DFT results

formula & space group & system & theory & result & experiment \\
\hline
beta-Cr$_2$N & P$\bar{3}$1m, No. 162 & spin-restricted & PBE & E$_f$ -0.39 eV/atom & Cr2N (P-31m): formation enthalpy = -27.3 kcal/mol (298 K) \\
tetragonal Mg-Os-Sn compound MgOsSn$_4$ & I4/mcm, No. 140 & - & r2SCAN & bulk elastic modulus 90 GPa & - \\
tetragonal Sr$_2$GaNbO$_6$ (strontium gallium niobium oxide) & I4/m, No. 87 & - & G0W0@r²SCAN & smallest vertical quasi-particle gap at the G₀W₀ level with an r²SCAN reference 5.46 eV; ΔE$_g$ (direct minus fundamental, G0W0 from r²SCAN) 0.00 eV & band gap = 3.8 eV (powder, diffuse reflectance) \\
monoclinic KAuBr$_4$ (potassium gold bromide) & C2/c, No. 15 & - & r²SCAN+rVV10 & crystal density 4.94 g/cm³; E$_{coh}$ per atom 2.61 eV/atom & KAuBr4 (P21/c): density = 4.84 g/cm³ (pycnometry) \\
tetragonal Ag1 F1 S1 Sr1 & P4/nmm, No. 129 & - & r²SCANh & calculated minimum direct band gap 2.33 eV; crystal density 5.44 g/cm³; energy relative to competing phases -14 meV atom⁻¹ & - \\
cubic Gd-Mg-Cu compound GdMgCu$_2$ & Fm$\bar{3}$m, No. 225 & - & PBE & E$_f$ -0.19 eV/atom & - \\
MnO2 & I41/amd & - & r²SCAN+U & largest atomic magnetic moment 2.54 μ_B; magnetic polarization J 0.00 T; FM stabilisation energy against the most favourable competing order -26.6 meV per magnetic atom & MnO2 (rutile, P42/mnm): ordered moment = 2.34 μB (for Mn, neutron scattering) \\
LaB3O6 & C2 & - & r2SCAN & crystal density 4.35 g/cm³; energy relative to competing phases 57 meV atom⁻¹; E$_{coh}$ per atom 6.88 eV/atom & LaB3O6 (C2/c): density = 4.2 g/cm³ (single crystal, X-ray density, X-ray diffraction) \\